Computed values

CuAlSi<sub>2</sub>N<sub>4</sub> in No. 82 by PBE -> ρ 4.199 g cm⁻³, average nearest-neighbor distance 1.815 Å, cell length a 4.373 Å, cell parameter along the c axis 8.385 Å, average Cu-site bond length (4 nearest neighbors) 2.058 Å
CaAl<sub>2</sub>Ge<sub>2</sub> in No. 164, uniaxial [0001] strain of +0.8% by LDA -> volume 20.6 Å^3/atom [lab value: unstrained CaAl2Ge2 (P-3m1): volume = 21.68 Å³/atom (293 K, diffraction)]